First-principles data

| Crystal | Symmetry | Theory | Enthalpy of formation [eV per atom] | lab value |
|---|---|---|---|---|
| ScNi₂Si | #225 | r²SCAN | -0.6 | - |
| Bi₂GeTe₄ | #166 | r2SCAN+D4 | -0.2 | formation enthalpy = -149.8 kJ/mol, or -0.2218 eV/atom (powder, 298 K, EMF of concentration cells) |
| Li₅Mn₃Al₂O₁₀ | #2 | PBE | -2.2 | - |
| monoclinic Ni₄B₃ | - | r²SCAN | -0.3 | Ni4B3 (orthorhombic, Pnma): formation enthalpy = -179.1 kJ/mol (298 K) |
| LiNiP | #129 | r²SCAN | -0.7 | - |
| KAuO₂ | #63 | r²SCAN | -0.9 | - |
| Tl₂Cu₂GeTe₄ | #42 | HSEsol | -0.2 | - |
| Ce₂Sn₃As₅ | #166 | r²SCAN | -0.7 | - |
| NaBeBO₃ | #14 | r2SCAN+rVV10 | -2.5 | - |
| Ho₂Ir₇ | #166 | PBE | -0.5 | - |
| NiCl₂ | #58 | r2SCAN+U+rVV10 | -1.0 | NiCl2 (R-3m): formation enthalpy = -305.3 kJ/mol (298 K) |
| Tl₄GdTe₃ | #140 | r²SCAN | -0.6 | - |
| Co₂NiPt | #123 | r²SCAN | -0.1 | - |
| HfTiN₂Cl₂ | #10 | r2SCAN+rVV10 | -2.0 | - |
| Ta₂VSiC | #63 | r²SCAN | -0.7 | - |
| Na₂CuPdCl₆ | #11 | r2SCAN+rVV10 | -1.3 | - |